SevenNet-0+D3(BJ) (machine-learned potential) run on ScGaZnO₄ (scandium gallium zinc oxide) (#160) finished: volume = 11.5 Å³ per atom
SevenNet-l3i5 (machine-learned potential) run on Ti₂Se (titanium selenide) (#194), (0001)-plane biaxial strain: -1.2% finished: volume = 17.3 Å³ per atom [observed: unstrained Ti2Se (Pnnm): volume = 16.46 Å³/atom (diffraction)]